Calculated properties

tetragonal AgAlO2 (silver aluminum oxide) (space group I-42d) | LDA | computed E_gap: 0.6 eV [measured: AgAlO2 (orthorhombic β, Pna21): band gap 2.95 eV]
rhombohedral Sc3InGaN5 (scandium indium gallium nitride) (space group R3m) | r²SCAN | directionally averaged hole effective mass (harmonic mean): 0.613 mₑ
K2H2S (space group C2/c) | GGA-PBEsol | ΘD (elastic): 268.0 K
MnCo2CuN (space group P4/mmm) | PET-OMat-S (machine-learned potential) | formation enthalpy: -0.1 eV/atom
MgSbS2I (space group C2/m) | r²SCAN | directionally averaged hole effective mass (harmonic mean): 0.715 mₑ | largest normal-mode wavenumber at the simulation cell's Brillouin-zone center: 342.4 cm⁻¹
Rh6CuNiAl4 (space group I4/mmm), -1.5% biaxial strain in the (100) plane | r²SCAN | magnetic moment: 0.2 μ_B/atom
monoclinic Ga3InP2Sb2 (space group C2) | GGA-PBEsol | volume: 25 Å³/atom
rhombohedral HfW2N3 (hafnium tungsten nitride) (space group R32) | GGA-PBEsol | computed E_gap: 0.0 eV
zinc-blende BP (space group F-43m), -2% strain applied along the [110] axis | GGA-PBEsol | volume: 11 Å³/atom [measured: unstrained BP (F-43m): volume 11.77 Å³/atom (diffraction)]
Hg2Zn4S3Se3 (space group P3m1) | GLLB-SC | me*: 0.10 mₑ
tetragonal BaMnGa2Ge (barium manganese gallium germanide) (space group P4/mmm) | AM05 | formation enthalpy: -0.4 eV/atom
BeSe (space group P42/mnm), +1% uniaxial strain along [001] | PBEsol0 | volume: 18 Å³/atom
monoclinic AsCs2LiNa3P (space group Pm) | HSE | formation enthalpy: -0.4 eV/atom
W2GaC (space group R3m) | optB86b-vdW | computed E_gap: 0.0 eV
trigonal MgZn2As2 (magnesium zinc arsenide) (space group P-3m1), using the MgZn2P2 cell parameters | HSE | computed smallest direct gap: 1.859 eV
Ag2CuSbTe4 (space group I-42m), +2% uniaxial strain along [100] | PET-OMAD-S (machine-learned potential) | E(ε) − E(0): 0.736 meV atom⁻¹ | σ_uniaxial (tensile > 0): 0.430 GPa
monoclinic Cl2HgSb2Se2 (space group C2/m), ε_biax = +0.8% in the (001) plane | GW (G₀W₀@PBE) | computed E_gap: 1.5 eV
hexagonal AgNb2B6 (silver niobium boride) (space group P6/mmm) | PET-OMAD-S (machine-learned potential) | lowest q = 0 optical phonon frequency ν_opt (minus sign if imaginary): 25.55 cm⁻¹
HfSc3In4 (space group I4/mmm) | GGA-PBEsol | formation enthalpy: -0.4 eV/atom
trigonal CsLiZnO2 (cesium lithium zinc oxide) (space group P3m1) | GGA-PBEsol | incompressibility: 71 GPa
orthorhombic TiSe2 (titanium selenide) (space group Pbcn), ε_biax = -2.4% in the (001) plane, all other strains zero | rMS-RPBEl | E(ε) − E(0): 11.15 meV atom⁻¹ | mean in-plane stress σ∥ (positive = tensile): -3.274 GPa
rhombohedral AuSnAs (gold tin arsenide) (space group R3m) | SCAN (remark: doubtful: it includes the strain energy of another functional's geometry) | formation enthalpy: 0.0 eV/atom
trigonal Ba3Se2Te (space group P-3m1) | GGA-PBEsol | me*: 0.38 mₑ
tetragonal Ti-Rh compound Ti2Rh (space group I4/mmm) | r²SCAN | volume: 15 Å³/atom
cubic In-Pd-Cu compound InPd2Cu (space group Fm-3m) | MACE-MPA-0 (machine-learned potential) (remark: without LO-TO splitting) | maximum zone-center phonon frequency (no LO-TO splitting): 166 cm⁻¹
hexagonal C2InPTa4 (space group P-6m2) | HSE | formation enthalpy: -0.7 eV/atom
B20 MnSi (space group P213), +0.75% biaxial strain in the (001) plane | PBEsol+DMFT | largest screened d-shell local moment in the paramagnetic phase: 0.822 Bohr magnetons | largest unscreened (instantaneous) d-shell local moment: 2.052 Bohr magnetons | effective mass enhancement: 2.025
monoclinic GeRu6SiZn4 (space group C2/m) | HSE | incompressibility: 213 GPa
orthorhombic Mn-Fe-Ni compound Mn2FeNi (space group Pmm2), 4 GPa | LDA | volume: 10 Å³/atom
rhombohedral Al4As4BN (space group R3m) | mBEEF | volume: 18 Å³/atom
orthorhombic Ru-Rh-Co compound Ru2Rh2Co (space group Immm) | rMS-RPBEl | near-Fermi-level density of states (DOS, window half-width ≈ 0.2 eV): 1.004 states/eV per atom | spin polarisation near the Fermi level: -3.99 % | max. atomic spin moment ms: 1.364 Bohr magnetons
orthorhombic LaAlTa2O8 (lanthanum aluminum tantalum oxide) (space group Cmmm) | GGA-PBEsol (remark: doubtful) | me*: 6.09 mₑ